Calculated properties

Compound  Symmetry  Case  expt.  Method  Remark  Result
S1 Sb2 Te2  C2/m  substitutional bismuth impurity at the tellurium site (2-fold site), 12.5% Bi  -  r2SCAN+D3(BJ)  -  density of states within about 0.4 eV of the Fermi level 0.141 states/eV per atom
theta-aluminum oxide  C2/m  -  band gap 7.4 eV (θ)  DFT (LDA)  -  calculated band gap 4.24 eV
trititanium aluminide  P63/mmc  (0001) surface, 11.5 Å film  -  DFT (LDA)  doubtful: it includes the strain energy of another functional's geometry  surface energy 2.27 J/m2
Mo2C  Pbcn  (001) surface, 10.4 Å film  -  DFT-PBE  -  mean distance to the nearest neighbour 2.083 Å; distance between the film's outermost nuclei 9.009 Å; shortest distance between two atoms 2.045 Å
Mg4Ti2SiGeO12  R3  -  -  DFT-r2SCAN  doubtful: it includes the strain energy of another functional's geometry  formation energy -2.91 eV/atom
CdZn3O4 (cadmium zinc oxide)  Amm2  -  -  PBE+U  -  electron effective mass 0.18 m_e
Ga1 In1 Se1 Te1  C2  (100) surface, 12.7 Å film  -  DFT-PBE  -  mean distance to the nearest neighbour 2.679 Å; distance between the film's outermost nuclei 11.68 Å; shortest distance between two atoms 2.481 Å
C2 N3 Nb3 W2  P3m1  -  -  TPSS  -  density of states within about 0.4 eV of the Fermi level 0.156 states/eV per atom
Pb2SnS2Se  P3m1  (11-20) surface, 8.5 Å film  -  HSE06@PBE  -  calculated smallest direct gap 1.723 eV
TiB  Pnma  (001) surface, 4.5 Å film  -  DFT-PBE  doubtful: it includes the strain energy of another functional's geometry  surface energy 3.02 J/m2
B2 LiHg  -  -  volume 17.76 Å³/atom (diffraction)  DFT-PBEsol  -  volume 17.3 Å³/atom
C2 Hf3 N1  I4/mmm  -  -  PET-MAD-S 1.6 (machine-learned potential)  -  lowest optical phonon at the zone centre (negative if imaginary) 113.4 cm⁻¹
Cr2 Ge1 Sn1 Te6  -  two-dimensional (2D) nanosheet  -  DFT-HSE06  doubtful: it includes the strain energy of another functional's geometry  energy of mixing from GeCrTe3 and SnCrTe3 as such sheets 9.156 meV/atom
ScGaN2 (scandium gallium nitride)  P3m1  -  -  WC  -  calculated smallest direct gap 2.288 eV
InGaAu2S6 (indium gallium gold sulfide)  P1  -  -  DFT-PBE  doubtful  hole mass (harmonic mean over directions) 1.147 m_e
Pd1 Se1 Te1  P3m1  substitutional phosphorus impurity at the selenium site, 25% P  -  WC  -  density of states within about 0.4 eV of the Fermi level 0.393 states/eV per atom
Ba3Zr2SnO9 (barium zirconium tin oxide)  P-3m1  -  -  DFT-PBEsol  -  formation energy -3.04 eV/atom
GeSi15  Amm2  neutral Si vacancy (site 6 of 8), 32-atom cell, Si-rich  -  DFT-PBEsol  -  formation energy 3.36 eV
Ge1 Si3  R3m  (11-20) surface, 5.8 Å film, hydrogen-capped  -  MS2  -  ionization potential 5.13 eV
S1 Te1 Zn2  R3m  (11-20) surface, 8.1 Å film  -  revTPSS  doubtful: it includes the strain energy of another functional's geometry  surface energy 0.18 J/m2
MgZrSb2 (magnesium zirconium antimonide)  R-3m  substitutional tin impurity at the antimony site, 1 in 14  -  DFT-PBEsol  -  substitution energy 0.86 eV
FeB-type YNi  -  (001) surface, 8.1 Å film  -  DFT-r2SCAN  doubtful: it includes the strain energy of another functional's geometry  surface energy 1.39 J/m2
LiBiCl2Br2  Cmmm  sheet, 2 layers  -  r2SCAN+rVV10  -  cleavage energy 0.23 J/m2
lithium hydroxide  P4/nmm  -  -  HSE06@PBE  -  calculated band gap 6.18 eV
Ge1 Pd1 Pt1 Si1  Pmn21  -  -  PET-MAD-S 1.6 (machine-learned potential)  -  formation energy -0.53 eV/atom
Ge2 S5 Sb1 Sc1  P3m1  two-dimensional (2D) nanosheet, 1 layer  -  DFT-HSE06  doubtful  electron affinity 5.41 eV
C1 N2 Nb2 Ta1  Immm  (001) surface, 14.0 Å film  -  DFT-PBEsol  -  mean distance to the nearest neighbour 2.144 Å; distance between the film's outermost nuclei 12.38 Å; shortest distance between two atoms 2.070 Å
Mg1 S2 Se1 Zn2  P3m1  substitutional phosphorus impurity at the selenium site, under +1.5% of biaxial strain in the (0001) plane (on the ordered crystal's own axes), 1 in 4  -  PET-OMat-S+D3(BJ) (machine-learned potential)  -  substitution energy 1.88 eV
As1 Ga2 In2 P3  Cmm2  -  -  GFN1-xTB (tight binding)  -  shear modulus (Hill average) 28.11 GPa; Young's modulus (Hill average) 74.31 GPa; Poisson's ratio (Hill average) 0.322; Vickers hardness (empirical estimate) 4.244 GPa; longitudinal speed of sound in a polycrystal 4.820 km/s; transverse speed of sound in a polycrystal 2.471 km/s
O4 Si1 Sn1  Pmn21  (100) surface, 5.9 Å film  -  DFT-PBE  -  electron affinity 5.90 eV
Cs2CaZnBr6 (cesium calcium zinc bromide)  Fm-3m  (110) surface, 15.7 Å film  -  DFT (LDA)  -  ionization potential 6.68 eV
Ru-Co-Cu-Al compound Ru2CoCuAl8  P4/mmm  neutral ruthenium vacancy defect (next to 8 Al and 2 Co), 24-atom cell  -  DFT-r2SCAN  -  density of states within about 0.4 eV of the Fermi level 0.362 states/eV per atom